First-principles data

Task: estimate the DFT-PBEsol result for BAl2AsSb2 [I-4m2, no. 119].
Answer: average volume per atom 23.2 Å3/atom

Task: estimate the DFT-r2SCAN result for V [Im-3m] (at 6 GPa).
Answer: average volume per atom 13.1 Å3/atom
When V (Im-3m) at ambient pressure is measured, the volume is 13.88 Å³/atom (diffraction).

Task: estimate the PET-OMAD-S (machine-learned potential) result for SnPb2STe2 [P-3m1, no. 164].
Answer: average volume per atom 30.0 Å3/atom

Q: What does DFT-PBE give for GaIn2 [Fm-3m]?
A: The average volume per atom is 27.0 Å3/atom.

Task: estimate the DFT-PBE result for antiperovskite PbSr3O [Pm-3m, no. 221].
Answer: average volume per atom 28.2 Å3/atom
In the lab, PbSr3O (Pm-3m) shows a volume of 27.32 Å³/atom (diffraction).

Q: What does DFT-PBEsol give for rock-salt SrSe [Fm-3m, no. 225]?
A: The average volume per atom is 29.7 Å3/atom.
As measured, it has a volume of 30.23 Å³/atom (diffraction).

Q: What does DFT-r2SCAN give for NiAs-type ScTe [P6_3/mmc, no. 194]?
A: The average volume per atom is 25.7 Å3/atom.

Task: estimate the DFT-PBEsol result for stishovite (SiO2) [P42/mnm] (-3.6% uniaxial strain along [110]).
Answer: average volume per atom 7.6 Å3/atom
Measurements on unstrained SiO2 (P42/mnm) find a volume of 7.75 Å³/atom (diffraction).

Q: What does PET-OMAD-S (machine-learned potential) give for rock-salt RbCl [Fm-3m]?
A: The average volume per atom is 35.0 Å3/atom.
As measured, it has a volume of 35.60 Å³/atom (diffraction).

Q: What does CHGNet 0.3.0 (machine-learned potential) give for β-tin Si [I4_1/amd, no. 141]?
A: The average volume per atom is 15.3 Å3/atom.
In the lab, Si (Fd-3m) shows a volume of 20.02 Å³/atom (300 K, diffraction).

Task: estimate the DFT-PBEsol result for Ru2TaTi [P-6m2, no. 187].
Answer: average volume per atom 15.0 Å3/atom

Q: What does AM05 give for LiKSe [P4/nmm, no. 129]?
A: The average volume per atom is 24.4 Å3/atom.
In experiments on LiKSe (P4/nmm), the volume is 24.62 Å³/atom (diffraction).

Task: estimate the DFT-PBEsol result for rock-salt MgS.
Answer: average volume per atom 17.4 Å3/atom
Measurements on it find a volume of 17.61 Å³/atom (diffraction).

Q: What does DFT-PBEsol give for rutile SnO2 (under biaxial strain of +4.5% in the (001) plane)?
A: The average volume per atom is 13.0 Å3/atom.
In the lab, unstrained SnO2 (P42/mnm) shows a volume of 11.92 Å³/atom (diffraction).

Q: What does DFT-PBE give for Sn2CuAg [P-3m1, no. 164]?
A: The average volume per atom is 21.6 Å3/atom.

Task: estimate the LAK result for BaMg2Sb2 [P-3m1] (at 3 GPa).
Answer: average volume per atom 31.4 Å3/atom
In experiments on BaMg2Sb2 (P-3m1) at ambient pressure, the volume is 31.92 Å³/atom (diffraction).